With r2SCAN meta-GGA, we obtain for MgPd5 [R32] a density of electronic states g(E) within roughly 0.4 eV on either side of the Fermi level of 1.219 states/eV per atom. Calculations on AuBa3 [Cmcm, No. 63] with DFT (PBEsol) (remark: without LO-TO splitting) yield a top zone-centre optical mode of 88 cm^-1. Calculations on Ni4Rh [I4/mmm, No. 139] with MACE-MPA-0 (machine-learned potential) yield a mean atomic volume of 12 A^3/atom. With HSE06 hybrid DFT, we obtain for a Mo_Cr center in Cr2La2C3 [C2/m, No. 12] (substitution level 1/8) a density of electronic states g(E) within roughly 0.4 eV on either side of the Fermi level of 0.444 states/eV per atom. Calculations on a Be_B center (6-fold site) in alpha-boron [R-3m, No. 166] (2.08% Be substitution) with vdW-DF-cx (remark: doubtful: the moment doesn't fit the electron count, so bands are partly filled on this k-mesh) yield a M_tot per cell of 0.847 μB and a maximum atom-resolved spin moment of 0.217 μB. With HISS, we obtain for a (100) slab of InNa4Br5 (~14 Å thick ({310} of the parent cubic lattice), outermost Na replaced by Li) an ionization potential of 5.0 eV. Calculations on Bi substituting for Se in AgIn2PSe2 [I-4m2] (1 in 10) with DFT (PBEsol) yield a M_tot per cell of 0.926 μB and a maximum atom-resolved spin moment of 0.214 μB. With OFR2, we obtain for ordered Hf0.75Ti0.25Al2 [R3m, No. 160] a density of electronic states g(E) within roughly 0.4 eV on either side of the Fermi level of 0.390 states/eV per atom. Calculations on the (100) face of SnCd3Se4 [I-42m, No. 121] (film thickness 12.5 Å) with N12 yield an electron affinity (EA) of 4.4 eV. With r2SCAN meta-GGA, we obtain for the (001) face of NiYLa2 [Pnma, No. 62] (film thickness 9.4 Å) a vacuum work function of 3.0 eV. With HSEsol, we obtain for BaRh3Ge2 [P6/mmm] (remark: doubtful) a density of electronic states g(E) within roughly 0.4 eV on either side of the Fermi level of 0.274 states/eV per atom. Calculations on ordered In0.5Ga0.375Al0.125As [Pm, No. 6] with r2SCAN meta-GGA yield a cell length a of 5.898 angstrom, a cell parameter along the b axis of 4.156 angstrom and a c-axis lattice parameter of 16.64 angstrom. With r2SCAN+rVV10, we obtain for the (100) surface of BaMnPF [P4/nmm] (5.9 Å film) a vacuum work function of 2.4 eV. Calculations on a (010) slab of IrAsTe (~12 Å thick, outermost Te replaced by Se) with optB88-vdW yield an ionization potential of 5.5 eV. With DFT (PBEsol), we obtain for an Ir_Zr center in zircon-type ZrSiO4 (substitution level 1/6) a theoretical widest DOS gap near the Fermi level EF of 0.750 eV and a theoretical HOMO-LUMO gap of 0.317 eV. Measurements on undoped ZrSiO4 (I41/amd) find a band gap of 7.1 eV (estimate from synchrotron-excited luminescence spectra). With r2SCAN meta-GGA, we obtain for a neutral V vacancy in SrTiVO5 [C2/c] (32-atom cell, from the pure elements) an energy of formation of 5.2 eV. Calculations on a Zn_Ga center (next to 8 Ga, 2 La and 2 Sc) in Ga6ScLa [P4/mmm, No. 123] (substitution level 1/24) with r2SCAN meta-GGA yield a ΔE_sub of 0.2 eV. Calculations on the (001) face of VTi2Ge6 [C222, No. 21] (film thickness 6.7 Å) with PBEsol+DMFT yield a long-time d-shell moment in the paramagnet (maximum over sites) of 0.586 μB, a largest instantaneous d-electron local moment of 2.011 μB and a mass enhancement m*/m of 1.252. Calculations on Ti3B4 [C2/m, No. 12] with HSE06 hybrid DFT yield a density of electronic states g(E) within roughly 0.4 eV on either side of the Fermi level of 0.248 states/eV per atom. With r2SCAN meta-GGA, we obtain for a Ni_Pd center in PdRh6Ir [P4/mmm, No. 123] (substitution level 1/4) a density of electronic states g(E) within roughly 0.4 eV on either side of the Fermi level of 1.278 states/eV per atom. Calculations on PtPd5ScMg [I212121, No. 24] with HSEsol yield a theoretical Eg of 0.0 eV. With PET-MAD-S 1.6 (machine-learned potential), we obtain for the (110) surface of Li2CdGe [Fm-3m] (6.7 Å film) a surface formation energy of 0.7 J m⁻². Calculations on CaPtGa [P-6m2] with PET-MAD-S 1.6 (machine-learned potential) yield a ΔEf of -0.9 eV atom⁻¹. With r2SCAN+D3(BJ)+SOC, we obtain for a Sb_Ti center in AlTi3C [C2/m, No. 12] (substitution level 1/21) a ΔE_sub of 4.0 eV. Calculations on Hg substituting for Cd in Cd2MnSbO6 [C2/m] (1 in 8) with AM05 (remark: not the ground state; doubtful: it includes the strain energy of another functional's geometry) yield a ΔE_sub of 1.4 eV. Calculations on Ni substituting for In in CuAu-ordered CuInS2 [P-4m2] (1 in 8) with PBEsol+DMFT yield a long-time d-shell moment in the paramagnet (maximum over sites) of 0.544 μB and a largest instantaneous d-electron local moment of 1.031 μB. With DFT (PBEsol), we obtain for a neutral V_Zn center in Zn2Si3O8 [C2/m, No. 12] (26-site supercell) an average outward relaxation of the first-neighbor shell around the defect of 0.095 angstrom and a largest atomic shift in the host crystal of 0.870 angstrom. With PET-OMat-S (machine-learned potential), we obtain for Sc4PdNi3 [R-3m] (remark: without LO-TO splitting) a top zone-centre optical mode of 250 cm^-1. Calculations on a Mg_In center in InTi3 [Pm-3n, No. 223] (substitution level 1/8) with HSE06 hybrid DFT yield a ΔE_sub of 1.7 eV. Calculations on the (10-11) face of GaZn8Au6 [R-3, No. 148] (film thickness 11.9 Å) with HSE06 hybrid DFT (remark: doubtful: the cells may differ in a second way, such as a distortion that only some of them made, so their differences needn't come from the stated change) yield a vacuum work function of 4.6 eV. With BLYP, we obtain for the (010) face of Sr3SSe2 [Immm, No. 71] (film thickness 12.3 Å) (remark: doubtful: it includes the strain energy of another functional's geometry) a surface formation energy of 0.3 J m⁻². Calculations on a neutral Sb_As center (site 2 of 3) in Al7As3Sb4 [R3m, No. 160] (42-site supercell, all Δμ = 0 relative to the elemental phases) with r2SCAN meta-GGA yield an energy of formation of 0.6 eV.